Computed values

Crystal; Symmetry; System; lab value; Method; Remark; Result
BaMg2F6; P63/mcm; -; -; r2SCAN; -; energy of formation -3.94 eV per atom
WICl; P-1; -; -; HSE06; -; calculated band gap 2.60 eV
Si; #206; -; density = 2.559 g/cm³ (Si-III (gamma), cubic, metastable, after pressure release); LAK; -; "density 2.50 g/cm³; energy above competing phases 266 meV/atom; states at Fermi level 0.00 per eV per atom"
VTl3O4; #76; -; -; r2SCAN; -; energy of formation -1.68 eV per atom
CeFeSi-type TiGdGe; -; -; TiGdGe (I4/mmm): saturation moment per atom = 2.333 μB (polycrystal, 10 K, saturation magnetisation); r2SCAN; -; net moment 0.00 μB per atom
NdBO3; #167; -; -; r2SCAN; 4f moments left out; net moment 0.00 μB per atom
BaSiN2; #15; -; BaSiN2 (Cmce): optical gap = 4.1 eV (roughly, at an unstated temperature); HSE06; -; calculated band gap 3.32 eV
KF·2H2O; #26; -; -; HSE06; -; calculated band gap 7.27 eV
LuOCl; #59; -; -; r2SCAN+rVV10; -; "density 6.12 g/cm³; cohesive energy 6.30 eV/atom"
CuLuS2; #156; -; -; r2SCAN, harmonic; -; "lowest optical phonon at Γ (negative if imaginary) by r2SCAN 81 cm⁻¹; highest phonon at Γ without the LO shift by r2SCAN 347 cm⁻¹; lowest phonon among the waves that double the cell (negative if imaginary) by r2SCAN 36 cm⁻¹; most imaginary phonon (negative, or 0 if there is none) by r2SCAN 0 cm⁻¹; top of the phonon spectrum by r2SCAN 360 cm⁻¹; mean phonon frequency by r2SCAN 184 cm⁻¹"
Pt3CrGe; #129; -; -; PBE; -; "density 14.67 g/cm³; energy above competing phases 19 meV/atom; cohesive energy 5.24 eV/atom; states at Fermi level 0.56 per eV per atom"
TaCoO4; #109; spin polarization neglected; -; r2SCAN+U; -; "shear modulus 121 GPa; Young's modulus 311 GPa"
AgCuTiCl6; R3; -; -; HSE06; -; net moment 0.00 μB per atom
CdCaBaSb2; #36; start: r²SCAN; -; G0W0@r2SCAN; -; "least direct gap by G0W0 from r2SCAN 1.32 eV; excess of the least direct gap over the band gap by G0W0 from r2SCAN 0.24 eV"
CaCoO5As; #2; spin polarization neglected; -; r2SCAN; -; volume 11.1 Å³ per atom
LuSF; #129; -; -; r2SCANh; -; calculated band gap 2.40 eV